| formula | space group | case | measured | functional | result |
|---|---|---|---|---|---|
| ZnGa2O4 (zinc gallate) | I41/amd | gallium-site palladium, 1 out of 8 | - | r2SCAN | calculated max. energy gap near EF 1.244 eV; calculated energy gap between occupied and unoccupied states 0.091 eV |
| eulytine (bismuth orthosilicate) | - | bismuth-site niobium, 1 out of 8 | undoped Bi4Si3O12 (I-43d): optical gap = 4.35 eV (single crystal, transmission cut-off wavelength) | HSE06 | calculated max. energy gap near EF 2.511 eV; calculated energy gap between occupied and unoccupied states 1.823 eV; total spin moment ms of the cell 2 μ_B; largest on-site spin moment 1.501 μ_B |